Calculated properties

[the study of doping limits (r2SCAN, against HSE06's band edges)] LaTaO4 (Cmc2_1): p-type doping limit above the valence-band top = 1.66 eV
[r²SCAN] BaSrSiS4 (P21/c): shear modulus = 19 GPa, Young's modulus = 48 GPa
[r²SCAN] hexagonal ZnTe (P6_3mc): calculated band gap = 1.82 eV; vs experimental value: ZnTe (P63mc): band gap 2.3 eV (nanostructure, micro-photoluminescence of single nanowires at room temperature)
[r²SCAN] SrZn(SeO3)2 (P2_1/c): static permittivity that screens a point charge = 7.3